Computed values

Task: estimate the r2SCAN+rVV10 result for a neutral Nb vacancy defect in niobium(V) chloride in C2/m.
Answer: change in total supercell magnetisation on introducing a vacancy 1 μB

Q: What does r2SCAN give for Zr₈O₁₅H₂ in Pmm2?
A: The clamped-ion permittivity ε∞ computed with the r2SCAN functional is 5.48.

Task: estimate the HSE06 result for KNb₁₃O₃₃ in P1.
Answer: calculated E_gap 3.28 eV

Q: What does r2SCAN+rVV10 give for TlGa3(BO3)4 in R-3c?
A: The electron band mass is 0.65 m_0.

Q: What does r2SCAN+rVV10 give for the (111) surface plane of (CO₂)(TeF₆) in Cmmm?
A: The IP is 9.31 eV.

Q: What does PBEsol give for the (103) surface plane of titanium diboride in I4₁/amd?
A: The surface energy σ is 4.22 J/m^2.

Q: What does r2SCAN+rVV10 give for skutterudite Sn3Ir2Te3 in R-3?
A: The bulk modulus B is 98 GPa.

Task: estimate the r2SCAN result for TaMn₆RuAs₂ in P4mm.
Answer: enthalpy of formation -0.24 eV per atom

Q: What does r2SCAN+rVV10 give for the (041) surface plane of LaGaSb₂ in C222₁?
A: The E_vac − EF is 3.76 eV.

Task: estimate the an estimate of Ce³⁺'s light (PBEsol ΔSCF and a learned potential's force constants, scaled to measurement) result for Li₁₀SrLa₄Al₄SiO₂₀ in Cm.
Answer: estimated photon energy of 5d → 4f emission from trivalent cerium 2.99 eV

Q: What does HSE06 give for Li7AlNb2O10 in P2/c?
A: The calculated smallest direct gap is 4.43 eV and the calculated fundamental gap including spin–orbit effects is 4.43 eV.

Q: What does r2SCAN, against HSE06's band edges give for Al on Ti's site in Pb2Ti4O9F2 in C2/m?
A: The acceptor level position above Ev is 0.56 eV, the ionisation energy of the defect's deepest level with respect to the closer band edge is 0.56 eV and the defect capture barrier Eb (classical) is 0.71 eV.

Q: What does r2SCAN+rVV10 give for Be₇H₄Te₅ in P1?
A: The enthalpy of formation is -0.32 eV per atom.

Experiment gives ZnP2 (phase not stated) a density of 3.51 g/cm³.
Task: estimate the r2SCAN+rVV10 result for ZnP2 in Pna21.
Answer: density ρ 3.62 g cm⁻³, formation energy with respect to competing phases -106 meV atom⁻¹ and cohesive energy 3.24 eV per atom

Q: What does PBEsol give for the (001) surface of TaNi2 in I4/mmm (no spin)?
A: The E_vac − EF is 5.14 eV.

Q: What does r2SCAN give for ordered OsSe₀.₂₅S₁.₇₅ in R3?
A: The calculated E_gap is 0.07 eV.